{"formula": "C8H8N4O2", "sg": "P2_1/c, no. 14", "case": "at 1 GPa", "xc": "HSE06+D3", "computed smallest direct gap [eV]": 5.654}
{"formula": "HfMo2O8", "sg": "P-3m1", "xc": "DFT (PBEsol)", "computed smallest direct gap [eV]": 3.380}
{"formula": "Li8TiSnO8", "sg": "Amm2, no. 38", "xc": "evGW0@PBEsol", "computed smallest direct gap [eV]": 6.138}
{"formula": "Sb2O3", "sg": "P21/m", "case": "at 2 GPa", "xc": "rev-vdW-DF2", "computed smallest direct gap [eV]": 2.684, "measured": "Sb2O3 (Pccn) at ambient pressure: band gap 3.32 eV (powder, UV-Vis diffuse reflectance)"}
{"formula": "C4HN5", "sg": "P2_1/c, no. 14", "case": "+1% uniaxial strain along [100]", "xc": "HSE06+D3(BJ)", "computed smallest direct gap [eV]": 5.189}
{"formula": "Cd6TiO8", "sg": "Fm-3m, no. 225", "xc": "hybrid DFT (HSE06)", "computed smallest direct gap [eV]": 1.631}
{"formula": "alpha-PbO2-type silicon(IV) oxide", "xc": "hybrid DFT (HSE06)", "computed smallest direct gap [eV]": 7.984, "shear modulus (Hill average) [GPa]": 238.8, "Young's modulus (Hill average) [GPa]": 578.2, "Poisson's ratio (Hill average)": 0.211, "longitudinal speed of sound in a polycrystal [km/s]": 12.21, "transverse speed of sound in a polycrystal [km/s]": 7.390, "measured": "SiO2 (P42/mnm): optical gap 8.75 eV (single crystal, 290 K, optical absorption threshold); SiO2 (amorphous, fused quartz): longitudinal speed of sound 5.96 km/s, transverse speed of sound 3764 m/s; SiO2 (amorphous, fused silica): Young's modulus 72 GPa (fibre); SiO2 (amorphous, silica glass): shear modulus 31.2 GPa; SiO2 (amorphous, vitreous): Poisson's ratio 0.17 (298 K)"}
{"formula": "Se2S", "sg": "P1, no. 1", "case": "-1.2% biaxial strain in the (001) plane", "xc": "r2SCAN+D3(BJ)", "computed smallest direct gap [eV]": 1.497}
{"formula": "C4H9NO4Se", "sg": "Pc, no. 7", "case": "at 4 GPa", "xc": "HSE06+D3", "computed smallest direct gap [eV]": 4.992}
{"formula": "Al2O3", "sg": "Pnma", "xc": "DFT (PBEsol)", "computed smallest direct gap [eV]": 3.570, "measured": "Al2O3 (R-3c): band gap 9.6 eV (XPS valence edge plus core-level electron energy loss onset)"}
{"formula": "ZnCdH4F8", "sg": "F222", "xc": "DFT (PBEsol)", "computed smallest direct gap [eV]": 4.823}
{"formula": "CaZn5Se6", "sg": "C2/m", "xc": "hybrid DFT (HSE06)", "computed smallest direct gap [eV]": 1.795}
{"formula": "Pb5CdSe6", "sg": "P-3m1, no. 164", "case": "at 2 GPa", "xc": "hybrid DFT (HSE06)", "computed smallest direct gap [eV]": 0.751}
{"formula": "AgZnGaSe3", "sg": "Cm, no. 8", "case": "+1% uniaxial strain along [010]", "xc": "hybrid DFT (HSE06)", "computed smallest direct gap [eV]": 1.092, "energy relative to the unstrained cell [meV/atom]": 0.472, "uniaxial stress, positive in tension [GPa]": 0.617}
{"formula": "carbon bisulfide", "sg": "Cmce, no. 64", "xc": "HSE06+D3", "computed smallest direct gap [eV]": 4.279}
{"formula": "ruthenium tetraoxide", "sg": "C2/c, no. 15", "case": "-0.75% uniaxial strain along [100]", "xc": "HSE06+D3(BJ)", "computed smallest direct gap [eV]": 3.566, "median energy of the optical transitions [eV]": 6.308}
{"formula": "CdHfSiO5", "sg": "C2/c, no. 15", "xc": "hybrid DFT (HSE06)", "computed smallest direct gap [eV]": 4.691, "hole mass (harmonic mean over directions) [m_e]": 2.177}
{"formula": "Sr2MoCdO6", "sg": "Fm-3m, no. 225", "case": "on the lattice of Sr2UCdO6", "xc": "r2SCAN+D3(BJ)", "computed smallest direct gap [eV]": 2.643}
{"formula": "SnGeSSe", "sg": "Pm, no. 6", "xc": "GLLB-SC", "computed smallest direct gap [eV]": 1.032}
{"formula": "hafnium(II) chloride", "sg": "Fmm2, no. 42", "xc": "HSE06+D3", "computed smallest direct gap [eV]": 2.336}
{"formula": "Ba2TlNbO6", "sg": "R-3, no. 148", "case": "-0.8% uniaxial strain along [0001]", "xc": "mBJ", "computed smallest direct gap [eV]": 3.427}
{"formula": "Fe2TeSeS2", "sg": "Pm, no. 6", "case": "+2% biaxial strain in the (100) plane", "xc": "hybrid DFT (HSE06)", "computed smallest direct gap [eV]": 0.620}
{"formula": "C2H6Mg", "sg": "P21/c", "xc": "rVV10", "computed smallest direct gap [eV]": 3.383}
{"formula": "Ga4AlP3Sb2", "sg": "Imm2, no. 44", "xc": "hybrid DFT (HSE06)", "computed smallest direct gap [eV]": 1.188}